Crystal & Space group & Case & Method & Remark & E$_{vac}$ − E$_{CBM}$ [eV] & expt. \\
\hline
Mg₃SSeTe(112̄0) slab & P3m1, #156 & 10.6 Å thin film & DFT (PBEsol) & - & 3.5 & - \\
orthorhombic Sc$_{2}$AlN$_{3}$(001) slab & Immm & 9.2 Å film & DFT (PBE) & - & 2.4 & - \\
HfSnS4 & Imma & (110) surface, 10.3 Å film & HSE06@PBE & - & 4.9 & - \\
corundum-type In$_{2}$O$_{3}$(0001) slab & - & 7.4 Å film & PBE+D3(BJ) & - & 5.2 & In2O3 (Ia-3): electron affinity = 4.5 eV \\
orthorhombic Ge$_{2}$N$_{2}$O(010) slab & Cmc2$_{1}$ & 8.8 Å film & WC & - & 5.0 & - \\
3R-WS$_{2}$ & - & two-dimensional structure, 3 layers & HSE06@PBE & doubtful & 3.7 & - \\
tetragonal SiGeO$_{4}$(110) slab & I4$_{1}$md & 6.5 Å film & DFT (r2SCAN) & - & 5.2 & - \\
monoclinic ZrO$_{2}$(001) slab & - & 8.0 Å film & DFT (PBE) & - & 3.2 & ZrO2 (phase not stated): electron affinity = 2.07 eV \\
lonsdaleite (C) & - & (0001) surface, 18.7 Å film, hydrogen-capped & HSE06@PBE & - & 0.7 & - \\
MgCdZnTe3 & P3m1 & (11-20) surface, 6.8 Å film & DFT (PBE) & - & 3.6 & - \\
Sn3PtSe8 & C2/m & sheet, 1 layer & vdW-DF-cx & - & 5.0 & - \\
monoclinic HfO2 & P21/c & (010) surface, 5.2 Å film & HSE06@PBE & - & 1.6 & HfO2 (phase not stated): electron affinity = 2.5 eV \\
monoclinic TiSiN$_{2}$O(010) slab & Cc & 5.8 Å film & hybrid DFT (HSE06) & - & 2.8 & - \\
GaAl2As3 & - & (100) film, about 10 Å thick ({110} on the underlying cubic axes) & DFT (r2SCAN) & - & 4.3 & - \\
AgReO$_{4}$ scheelite(001) slab & - & 14.5 Å film & DFT (r2SCAN) & - & 4.9 & - \\
monoclinic Bi$_{4}$PO$_{4}$Cl(010) slab & C2/m & 3.8 Å film & vdW-DF-C09 & - & 3.4 & - \\
rocksalt NaBr(001) slab & - & 11.9 Å film & DFT (r2SCAN) & - & 1.6 & NaBr (Fm-3m): electron affinity = 0.4 eV (experimental parameter quoted from the review by Poole et al.) \\
γ-InSe & R3m & sheet, 2 layers & PBE+D3(BJ) & - & 4.6 & InSe (layered, R3m): electron affinity = 4.45 eV (few layers) \\
tetragonal In$_{3}$GaTe$_{4}$(100) slab & I$\bar{4}$2m & 12.3 Å film & DFT (PBE) & - & 4.4 & - \\
TiO$_{2}$-B(100) slab & - & 5.8 Å film & DFT (PBEsol) & doubtful: a label or description may not fit the structure that was computed & 4.3 & TiO2 (phase not stated): electron affinity = 4.1 eV (from conduction band minimum versus vacuum) \\
monoclinic GaAlS$_{3}$(100) slab & C2/m & 7.6 Å film & DFT (PBE) & - & 4.7 & - \\
tetragonal Al$_{2}$PAs(100) slab & P$\bar{4}$m2 & 17.9 Å film & hybrid DFT (HSE06) & - & 4.2 & - \\
cubic Tl$_{2}$SnCl$_{6}$(111) slab & Fm$\bar{3}$m & 11.9 Å film & DFT (PBE) & - & 4.7 & - \\
tetragonal Pb$_{2}$SSe(110) slab & P4/mmm & 11.9 Å film & HSE03 & - & 3.2 & - \\
orthorhombic InSc$_{2}$N$_{3}$(010) slab & Immm & 6.8 Å film & DFT (PBEsol) & - & 3.0 & - \\
3R-MoS$_{2}$ & R3m & two-dimensional structure, 5 layers & PBE+D3(BJ) & doubtful & 4.2 & MoS2 (P63/mmc): electron affinity = 4 eV \\
rhombohedral Mg$_{2}$PBr(11$\bar{2}$0) slab & R3m & 12.7 Å film & PBE+D3 & - & 4.5 & - \\
orthorhombic GaAlN$_{2}$(100) slab & Pmn2$_{1}$ & 9.4 Å film & DFT-LDA & - & 3.7 & - \\
LaNbO4 & I41/a & (001) surface, 8.8 Å film & DFT (PBE) & - & 3.0 & - \\
monoclinic W$_{2}$SSe$_{3}$ & P2/m & two-dimensional structure, 2 layers & DFT (r2SCAN) & - & 3.6 & - \\
rhombohedral GeBi$_{2}$Te$_{4}$ & R$\bar{3}$m & two-dimensional structure, 1 layer & hybrid DFT (HSE06) & - & 4.1 & - \\
orthorhombic MgGeN$_{2}$(100) slab & Pna2$_{1}$ & 11.0 Å film & DFT (PBEsol) & - & 3.5 & - \\